First-principles data

- TaNbO<sub>5</sub> in P2/m: PBEsol E<sub>form</sub> -2.8 eV/atom
- IrIn in Pm-3m, (001) in-plane biaxial strain of +3%, no out-of-plane cell relaxation: WC density of states within about 0.2 eV of the Fermi energy 0.612 states/eV per atom, ⟨v<sub>F</sub>⟩ 3.365 10⁵ m/s
- MgZnO2 in R-3m, +0.8% biaxial strain in the (0001) plane: MACE-MPA-0 (machine-learned potential) total energy per atom referenced to zero strain 1.311 meV/atom, mean biaxial stress (tension positive) 2.616 GPa
- titanium orthosilicate in I-4: revPBE mean atomic volume 21 Å³/atom
- wurtzite lithium fluoride, -2% (0001) biaxial strain: PET-OMAD-S (machine-learned potential) mean atomic volume 10 Å³/atom; vs measured: unstrained LiF (Fm-3m): volume = 8.17 Å³/atom (diffraction)
- ReSSe in R3m: PBE+D3(BJ) density of states within about 0.2 eV of the Fermi energy 0.693 states/eV per atom, ⟨v<sub>F</sub>⟩ 3.501 10⁵ m/s
- w-indium nitride, (0001) in-plane biaxial strain of +1.6%, no out-of-plane cell relaxation: LDA (remark: doubtful: the gap is so narrow that the bands may be crossed or inverted) calculated band gap 0.0 eV; vs measured: unstrained InN (wurtzite, P63mc): band gap = 0.7 eV (298 K, approximate)
- lead zirconate in P4mm: HSE06@PBE calculated minimum vertical band gap 3.741 eV
- ordered ZrGe<sub>0.5</sub>Si<sub>0.5</sub>O<sub>4</sub> in I-4, (001) in-plane biaxial strain of -3%, no out-of-plane cell relaxation: HSE06@PBE calculated band gap 6.6 eV
- ScInGa<sub>2</sub>O<sub>6</sub> in R3, -0.75% (0001) biaxial strain: PBEsol total energy per atom referenced to zero strain 1.745 meV/atom, mean biaxial stress (tension positive) -2.948 GPa
- In2CdMnCl6 in R3, on the lattice of Ag2CdMnCl6: PBEsol average nearest-neighbour interatomic distance 2.576 Å, mean distance between the In site and its first-shell neighbors 3.028 Å
- cubic CsSnBr3 in Pm-3m: r²SCAN electron band mass 0.13 m0
- TiCd in P4/nmm: PET-OMat-S (machine-learned potential) mean atomic volume 19 Å³/atom; vs measured: volume = 18.88 Å³/atom (diffraction)
- GST124, nanosheet: HSE06@PBE (remark: doubtful) E<sub>vac</sub> − E<sub>VBM</sub> 5.2 eV
- WMoS4, sheet, +1.5% uniaxial strain along a shortest lattice vector, other dimensions held: GFN1-xTB (tight binding) harmonic mean of the directional hole effective masses 1.089 m0, total energy per atom referenced to zero strain 2.091 meV/atom, σ<sub>2D</sub> (uniaxial, tensile positive) 1.436 N/m
- iron diphosphide in Pnnm, at the lattice parameters of FeAs<sub>2</sub>: PET-OMat-S (machine-learned potential) (remark: without LO-TO splitting) highest optical phonon frequency at Γ 391 1/cm
- RbCuVN<sub>2</sub> in P-4m2: PBEsol magnetic moment 0.2 μB per atom
- wurtzite aluminum phosphide in P6<sub>3</sub>mc, +1% (0001) biaxial strain: GFN1-xTB (tight binding) total energy per atom referenced to zero strain 2.032 meV/atom, mean biaxial stress (tension positive) 1.448 GPa
- Al<sub>2</sub>CS in R3m, uniaxially strained by +1% along [11-20]: PBE0 calculated band gap 2.3 eV
- Na<sub>2</sub>LiClBr<sub>2</sub> in P3m1, -3% (0001) biaxial strain: PBE total energy per atom referenced to zero strain 6.336 meV/atom, mean biaxial stress (tension positive) -1.444 GPa
- body-centered cubic titanium: EAM (force field) mean atomic volume 17 Å³/atom; vs measured: volume = 17.68 Å³/atom (298 K, diffraction)
- Ga<sub>5</sub>AlAs<sub>6</sub> in P-4m2, under 6 GPa: AM05 mean atomic volume 22 Å³/atom
- Ba<sub>3</sub>Sn<sub>2</sub> in P4<sub>3</sub>2<sub>1</sub>2, uniaxially strained by +1% along [001]: r²SCAN mean atomic volume 40 Å³/atom
- ordered In<sub>0.5</sub>Ga<sub>0.5</sub>P<sub>0.5</sub>As<sub>0.5</sub> in Cm, uniaxially strained by -0.75% along [010]: PBEsol mean atomic volume 24 Å³/atom